DFT results

CaAg6Ga2(112) slab (No. 123)
functional: RPBE
RPBE-calculated nitrogen adsorption energy ΔE_N*: 0.27 eV

Fe3Co (P4/mmm)
functional: DFT-r2SCAN
atomic volume: 11.4 A^3/atom

MnCo5Al4 (No. 166), elements: metals
functional: DFT-r2SCAN
energy cost of the most favourable interchange of two atoms of different species: 0.14 eV

2H-NaTaS2
functional: a fit to the RPA's screening (on r2SCAN's bands)
reciprocal screening length: 1.30 Å⁻¹

SmNiP (P63/mmc), (0001) surface, no spin
functional: DFT-r2SCAN
WF: 2.40 eV

Ag6ZnIn3 (P21/m), (101) surface
functional: DFT-r2SCAN
E_ads of H2O (r2SCAN): -0.25 eV
E_ads of NH3 (r2SCAN): -0.46 eV
adsorption energy of H2O relative to that of NH3 at the r²SCAN level: 0.216 eV

TaSb3O7 (No. 4)
functional: DFT-r2SCAN
net magnetization: 0.00 μ_B/atom

Sr3Ag4Zn4 (No. 71), neutral Sr vacancy
functional: DFT-r2SCAN
vacancy-induced change in total magnetic moment: 0.00 Bohr magnetons

Zn2GaO2N (No. 36), interstitial C atom
functional: the study of a defect (r2SCAN, against HSE06's band edges)
mid-gap defect formation energy in the most favourable chemical-potential limit: 2.82 eV
energy to form the interstitial from its elemental reservoir at a mid-gap Fermi level: 2.82 eV

Sc3RhSi3 (No. 62), compare: mixture
functional: DFT (LDA)
volume in the local-density approximation: 16.28 A^3/atom
E_f (LDA): -1.046 eV per atom
largest magnetic moment on any atom from DFT-LDA: 0.00 Bohr magnetons

orthorhombic CaMoO3
functional: DFT-HSE06
E_f: -2.43 eV per atom
measured: formation enthalpy -296 kcal/mol (298 K)

GaNb(PO4)2(SO4) (No. 9), Te-on-Nb substitution
functional: the study of a defect in HSE06 (with r2SCAN's lattice and size correction)
HSE06 donor ionization energy: 2.78 eV
defect acceptor ionization energy EA − EV calculated with HSE06: 1.69 eV
deepest defect level from the nearest band edge (HSE06): 1.69 eV

Sb2OS2 (antimony oxysulfide) (No. 129)
functional: DFT-HSE06
calculated band gap: 0.47 eV

InP3O9 (indium metaphosphate) (No. 9)
functional: r2SCAN+rVV10
E_f: -2.30 eV per atom

Er2CI2 (No. 164)
functional: r2SCAN+D4
E_f: -1.22 eV per atom

Ta4BTe8 (No. 55)
functional: r2SCAN+rVV10
ρ: 8.53 g/cc
decomposition energy ΔEd (compound minus competing phases): -23 meV atom⁻¹
cohesive energy Ec: 5.07 eV per atom
DOS at the Fermi level: 0.25 per eV per atom

Pb2ZnO2Cl2 (No. 12)
functional: r2SCAN+rVV10
atomic volume: 19.7 A^3/atom

ordered Hf0.75Ti0.25C (No. 123)
functional: DFT-r2SCAN
net magnetization: 0.00 μ_B/atom

Rb3AuSn4 (No. 59)
functional: an optimally tuned hybrid (PBE-based, with a spin-orbit correction)
calculated Eg^dir − Eg (optimally tuned hybrid): 0.13 eV

Ag2GaAlTe4(110) slab (No. 82)
functional: the study of adsorption in HSE06 (starting from r2SCAN+rVV10's structures)
E_ads of CO (HSE06): -0.29 eV

CdGaPS (No. 160)
functional: HSE06+D3
E_f: -0.59 eV per atom

Sr3Ga3N5 (P-1)
functional: DD-RSH-CAM with spin-orbit coupling
calculated band gap: 2.97 eV

Hf7Cu10 (Cmce), (101) surface
functional: DFT-r2SCAN
surface energy: 2.11 J m-2

SrZnSb2 (No. 62)
functional: DFT-r2SCAN
E_f: -0.69 eV per atom

perovskite KUO3
functional: DFT-r2SCAN
remark: the magnetic order is undecided
net magnetization: 0.00 μ_B/atom

Ti3NiZn2(11-22) slab (No. 164)
functional: r2SCAN+rVV10
surface energy: 2.21 J m-2

GdHBrF (No. 166)
functional: an estimate of Ce³⁺'s light (PBEsol ΔSCF and a learned potential's force constants, scaled to measurement)
est. Ce(III) 5d-to-4f transition energy in emission: 3.79 eV

Ca2AuGa7 (P4mm)
functional: DFT-r2SCAN
ρ: 6.44 g/cc
decomposition energy ΔEd (compound minus competing phases): -8 meV atom⁻¹
cohesive energy Ec: 3.24 eV per atom
DOS at the Fermi level: 0.21 per eV per atom

Th2Cu2In (No. 127)
functional: DFT-r2SCAN
E_surf for the lowest-energy termination of the most easily formed face: 1.19 J m-2

BaCu2Te2 (No. 62)
functional: DFT-r2SCAN
ρ: 6.67 g/cc
decomposition energy ΔEd (compound minus competing phases): 28 meV atom⁻¹
cohesive energy Ec: 3.74 eV per atom

Ce3GaN (No. 221)
functional: DFT-r2SCAN
remark: the magnetic order is undecided
highest magnetic moment on any atom: 0.76 Bohr magnetons
spontaneous magnetization: 0.27 T
absolute value of the spin polarization at EF: 59 %
energetic preference for ferromagnetism over the lowest-lying alternative ordering: 3 meV per magnetic atom

LiCaNi2Ge2 (No. 164)
functional: DFT-r2SCAN
E_f: -0.53 eV per atom